Within vdW-DF-C09, C12H20CoN2O12 [C2/m, no. 12] (at 1 GPa) is found to have a net spin moment of 0.06 μB/atom. Within GGA-PBEsol, RhPtNiGa [F-43m, no. 216] ((110) biaxial strain, ε = +1.5%) is found to have a net spin moment of 0.23 μB/atom. USiS [P4/nmm, no. 129] ((001) biaxial strain, ε = +0.8%) was studied in DFT-LDA, where its net spin moment equals 0.51 μB/atom. K3CrO8 [I-42m, no. 121] was studied in GGA-PBEsol, where its net spin moment equals 0.08 μB/atom. Co2NiPd [P21/m, no. 11] (lattice parameters set to Co2NiCu values) was studied in HSE12s (remark: doubtful: the run may have ended in a false, metastable or unconverged electronic or spin state), where its net spin moment equals 1.33 μB/atom. Within mTASK, CoB [P-6m2] (on the lattice of RuB) is found to have a net spin moment of 0.60 μB/atom. Within PBEsol+SOC, Ti5Co4Al [P4/mmm] (remark: doubtful) is found to have a net spin moment of 0.21 μB/atom. Within GGA-PBEsol, Eu2GeN2O2 [P-3m1, no. 164] is found to have a net spin moment of 1.71 μB/atom. FeCu [P4/mmm, no. 123] was studied in TPSS, where its net spin moment equals 1.38 μB/atom. In the lab, FeCu (alloy, Fm-3m) shows a saturation moment per atom of 1.162 μB (0 K, saturation magnetization). GdCoPb5 [P4/mmm, no. 123] was studied in GGA-PBEsol, where its net spin moment equals 1.10 μB/atom. Within r2SCAN meta-GGA, CrTe2 [Pnnm, no. 58] ((001) biaxial strain, ε = +0.5%) (remark: not the ground state) is found to have a net spin moment of 0.00 μB/atom. Experimentally, unstrained CrTe2 (P-3m1) has a saturation moment per atom of 0.5667 μB. Within HSE06 hybrid DFT, TaIrCo4 [F-43m, no. 216] ((001) biaxial strain, ε = -1.5%) is found to have a net spin moment of 1.31 μB/atom. Within HSE06 hybrid DFT, Cr3NbHf2N6 [P3m1, no. 156] (at 2.5 GPa) is found to have a net spin moment of 0.62 μB/atom. Within GGA-PBEsol, CoFe2Ni9 [P4/mmm, no. 123] is found to have a net spin moment of 1.04 μB/atom. Within GGA-PBEsol, Mn4Pt2CuAg [C222, no. 21] ((001) biaxial strain, ε = +1%) is found to have a net spin moment of 0.02 μB/atom. Within PBEsol+SOC, Fe5GaSi2 [I4/mmm, no. 139] is found to have a net spin moment of 0.37 μB/atom. MnPdPtO6 [P312, no. 149] was studied in r2SCAN+rVV10, where its net spin moment equals 0.33 μB/atom. Pt7Ni5 [Pmm2, no. 25] ((010) biaxial strain, ε = -2%) was studied in HSE06 hybrid DFT, where its net spin moment equals 0.62 μB/atom. Within LDA (VWN), Ni is found to have a net spin moment of 0.58 μB/atom. When it is measured, the saturation moment per atom is 0.6 μB (bulk). Y2Ru2O7 [Fd-3m, no. 227] (uniaxially strained by -1.5% along [001]) was studied in mTASK, where its net spin moment equals 0.36 μB/atom. Within HSE06 hybrid DFT, Ba2MnB2O6 [C2/m, no. 12] (FM state) is found to have a net spin moment of 0.45 μB/atom. Within N12, MnCo4Ga3 [Pmmm] (+2.4% biaxial strain in the (100) plane, other dimensions held) is found to have a net spin moment of 0.59 μB/atom. Within HSE06 hybrid DFT, SrFeSb2O6 [R3, no. 146] is found to have a net spin moment of 0.40 μB/atom. Within HSE06 hybrid DFT, Mn4FeRu3Ni4Ga4 [P-43m] (-0.75% uniaxial strain along [111]) is found to have a net spin moment of 1.29 μB/atom. Within optB86b-vdW, Fe5Si [C2/m, no. 12] (FM state) is found to have a net spin moment of 1.72 μB/atom. CrPt2Al [P4/mmm] (on the lattice of CrPt2Ga) was studied in r2SCAN+SOC, where its net spin moment equals 0.00 μB/atom. Within GGA-PBEsol, Ti2NbVO8 [P2/m, no. 10] (+1.5% (001) biaxial strain, out-of-plane dimension fixed) is found to have a net spin moment of 0.17 μB/atom. Within HSE06 hybrid DFT, Mg2MnIBr5 [Cm, no. 8] (FM state) is found to have a net spin moment of 0.56 μB/atom. NiAu [R-3m, no. 166] was studied in PBEsol+SOC, where its net spin moment equals 0.20 μB/atom. Within MVS, Y2Co6Al3B [P-6m2, no. 187] (uniaxially strained by -3% along [0001]) (remark: doubtful) is found to have a net spin moment of 0.27 μB/atom. MgCoIrSn [F-43m, no. 216] (+3% (110) biaxial strain, out-of-plane dimension fixed) was studied in WC, where its net spin moment equals 0.10 μB/atom. Within r2SCAN meta-GGA, Co3AgCu4 [Cm, no. 8] is found to have a net spin moment of 0.68 μB/atom.